Computed values

| formula | symmetry | system | method | remark | result | lab value |
|---|---|---|---|---|---|---|
| GeSi₂ | P3̄m1 | +2% (0001) biaxial strain | DFT-r2SCAN | - | electron effective mass 0.28 electron masses | - |
| Li₂SbNbO₆ | Amm2 | - | AM05 | doubtful | electron effective mass 0.81 electron masses | - |
| VMnFe₄ | P6̄m2 | - | WC | doubtful: the average over energy may be far from the value at the Fermi level itself, and can even change the other way | density of states within about 0.4 eV of the Fermi level 1.258 states/eV per atom; spin polarisation near the Fermi level -3.47 % | - |
| LiCaCrF₆ | P3̄1c | - | PBE+U | - | magnetic moment 0.3 μB per atom | - |
| CdGa | Pnma | - | DFT-r2SCAN | doubtful | lattice constant a 5.758 Å; lattice constant c 7.092 Å | - |
| GaBiO₄ | P3₁21 | - | DFT-PBEsol | doubtful | hole mass (harmonic mean over directions) 5.284 m_e | - |
| Ta₂Nb₂MoC₅ | Imm2 | - | PET-OMat-S (machine-learned potential) | - | shear modulus (Hill average) 168.6 GPa; Young's modulus (Hill average) 426.2 GPa | - |
| B6AlSb7 | Cm | - | DFT-PBE | - | density 5.631 g/cm³; mean distance to the nearest neighbour 2.316 Å; lattice constant a 16.75 Å; lattice constant b 3.816 Å; lattice constant c 9.398 Å; β of the conventional cell 112.1 ° | - |
| SnBr2 | P-3m1 | - | DFT (LDA) | - | shear modulus (Hill average) 9.47 GPa; Young's modulus (Hill average) 24.66 GPa; elastic constant C11 39.61 GPa; elastic constant C12 13.86 GPa; elastic constant C13 14.90 GPa | - |
| Al2NP | P3m1 | +2% biaxial strain in the (0001) plane, other dimensions held | PBEsol+D3(BJ) | without LO-TO splitting | highest zone-center phonon 632 cm⁻¹ | - |
| Ba₃PbF₈ | Pm3̄m | - | PBEsol+D3 | - | formation energy -3.8 eV per atom | - |
| AlB2N3 | Fmm2 | at 1.5 GPa | HSE06@PBE | - | calculated band gap 3.3 eV | - |
| Ti | Fm-3m | - | LDA+SOC | - | calculated band gap 0.0 eV | Ti (P63/mmc): band gap 0 eV (a metal, no gap) |
| YZr2Ni3Al3 | Imm2 | - | DFT-PBE | - | volume 17 Å³ per atom | - |
| Sc₂In₃GaN₆ | Cm | +1.2% (001) biaxial strain | DFT-PBEsol | doubtful | hole mass (harmonic mean over directions) 0.752 m_e | - |
| InGa₂Sb₃ | C222₁ | - | DFT-PBEsol | - | volume 31 Å³ per atom | - |
| HfSiGe2 | P3m1 | - | DFT-PBE | - | density 5.786 g/cm³; mean distance to the nearest neighbour 2.501 Å; lattice constant a 4.048 Å; lattice constant c 21.35 Å; mean distance from the Hf site to its 4 nearest neighbours 2.640 Å | - |
| Ti₃MoAl₈ | Amm2 | uniaxially strained by -0.75% along [100] | MACE-MPA-0 (machine-learned potential) | - | volume 16 Å³ per atom | - |
| HgTe | P63mc | - | DFT-PBEsol | - | lowest optical phonon at the zone centre (negative if imaginary) 17.02 cm⁻¹ | - |
| ordered HfS₁.₅Te₀.₅ | Ima2 | - | DFT-PBEsol | doubtful: it includes the strain energy of another functional's geometry | formation energy -1.4 eV per atom | - |
| NbInS2 | P-6m2 | - | DFT-PBEsol | - | volume 20 Å³ per atom | - |
| Fe₃TlTe₃ | P6₃/m | uniaxially strained by +0.8% along [0001] | CHGNet 0.3.0 (machine-learned potential) | - | volume 24 Å³ per atom | unstrained Fe3TlTe3 (P63/m): volume 22.84 Å³/atom (diffraction) |
| LaFeO₃ | R3̄c | collinear AFM, moments changing sign from one (0001) plane to the next | DFT-PBEsol | - | volume 12 Å³ per atom | LaFeO3 (Pnma): volume 12.11 Å³/atom (diffraction) |
| Mo₃TiS₅Se₃ | P3m1 | - | PBE+D3(BJ) | - | density 5.533 g/cm³; mean distance to the nearest neighbour 2.447 Å; lattice constant a 3.232 Å; lattice constant c 24.32 Å; mean distance from the Ti site to its 6 nearest neighbours 2.408 Å | - |
| HfTi3O8 | Cmmm | +0.5% biaxial strain in the (001) plane | GFN1-xTB (tight binding) | - | energy relative to the unstrained cell 0.367 meV/atom; mean in-plane stress, positive in tension 1.247 GPa | - |
| half-Heusler MgCuSb | - | +1.5% (001) biaxial strain | AM05 | - | density of states within about 0.2 eV of the Fermi level 0.146 states/eV per atom; energy relative to the unstrained cell 3.390 meV/atom; mean in-plane stress, positive in tension 1.679 GPa | - |
| La₃Sn | Pm3̄m | - | DFT-PBEsol | - | volume 31 Å³ per atom | volume 33.65 Å³/atom (diffraction) |
| PbZrSe₃ | P4mm | - | SCAN | doubtful | hole mass (harmonic mean over directions) 0.469 m_e | - |
| MnGeO₄ | Cmmm | +2% equibiaxial strain in (001), other strain components zero | PBEsol+U | - | magnetic moment 0.0 μB per atom | - |
| AuGaSe₂ | P3m1 | - | DFT (LDA) | doubtful | mean Fermi velocity 3.215 10⁵ m/s | - |
| MnMgC2O6 | R-3 | - | DFT-PBE | - | largest spin moment on one atom 4.526 μB | - |
| SrPbZrSnO6 | I-4 | - | MACE-MPA-0 (machine-learned potential) | - | formation energy -2.5 eV per atom | - |